First-principles data

PET-OMAD-S (machine-learned potential) run on Hf₃Zr₃Al₆C₁₀ (hafnium zirconium aluminum carbide) (P3m1), ε_biax = +4.5% in the (11-20) plane finished: V/N = 13 Å³ per atom
HSE06 hybrid DFT run on Sc₂GeSiO₇ (Cm) finished: calculated min. direct gap = 6.718 eV
SCAN run on gamma-CuI, under 8 GPa finished: V/N = 24 Å³ per atom [experiment: CuI (F-43m) at ambient pressure: volume 29.08 Å³/atom (diffraction)]
PBE+D3 run on SnS₂ (tin sulfide) (Fd-3m) finished: VRH shear modulus G = 27.26 GPa, Young's modulus (Voigt–Reuss–Hill average) = 67.00 GPa, C11 = 65.92 GPa, C12 = 28.88 GPa, C44 = 35.31 GPa
SCAN run on sphalerite ZnTe, ε_biax = +2.25% in the (001) plane finished: ΔE vs. the undeformed cell = 5.673 meV/atom, average in-plane stress (tensile positive) = 1.467 GPa
PW91 run on VNb₂GeSi₅ (I4mm) finished: DOS within ~0.2 eV of EF = 0.356 states/eV per atom
r2SCAN+rVV10 run on ZnSiN₂ (P-6m2), under 1.5 GPa finished: a = 3.149 Å, cell parameter along the c axis = 5.353 Å, volumetric mass density = 4.388 g/cm³, ⟨dNN⟩ = 1.818 Å, minimum first-shell coordination distance d_min of Si = 1.818 Å, maximum distance from Si to its first-shell neighbors = 1.818 Å
MS2 run on HfVSe4, sheet, +4% biaxial strain in its plane finished: electron work function = 5.9 eV
rVV10 run on Zn₅Ge₃O₈ (Cm), cell parameters taken from Sn₅Ge₃O₈ finished: DOS within ~0.4 eV of EF = 0.160 states/eV per atom
DFT (PBEsol) run on LaYO₃ (lanthanum yttrium oxide) (P3m1), uniaxially strained by +1.5% along [0001], zero transverse strain finished: ΔE vs. the undeformed cell = 1.356 meV/atom, uniaxial stress (tension positive) = 2.211 GPa
DFT (PBE) run on orthorhombic Ni₃Sb, +1% [001] uniaxial strain finished: a = 4.272 Å, unit-cell parameter b = 5.310 Å, cell parameter along the c axis = 4.590 Å, volumetric mass density = 9.499 g/cm³, ⟨dNN⟩ = 2.602 Å, minimum first-shell coordination distance d_min of Ni = 2.598 Å [experiment: Ni3Sb (Pmmn): a = 4.301, b = 5.35, c = 4.526 Å (diffraction, on the paper's own axes)]
PET-OMAD-S (machine-learned potential) run on orthorhombic CaCl₂ (Pnnm), ε_biax = +2.4% in the (010) plane finished: V/N = 28 Å³ per atom [experiment: unstrained CaCl2 (Pnnm): volume 28.09 Å³/atom (diffraction)]
LAK run on Sr2ZrRuO6 (I4/m) finished: DOS within ~0.2 eV of EF = 0.286 states/eV per atom, near-EF spin polarization = -100 %, maximum local spin moment = 1.445 Bohr magnetons
DFT-LDA run on Ag₂CoSnO₄ (silver cobalt tin oxide) (C2/m), antiferromagnetic order between adjacent (110) planes finished: maximum local spin moment = 2.498 Bohr magnetons
PBE+D3 run on β-Ge3N4 (P63/m) (remark: doubtful: it includes the strain energy of another functional's geometry) finished: formation energy = -0.1 eV atom⁻¹ [experiment: Ge3N4 (phase not stated): formation enthalpy -65.3 kJ/mol (298 K)]
DFT (PBEsol) run on rock-salt CsH (remark: without LO-TO splitting) finished: top zone-centre optical mode = 402 cm⁻¹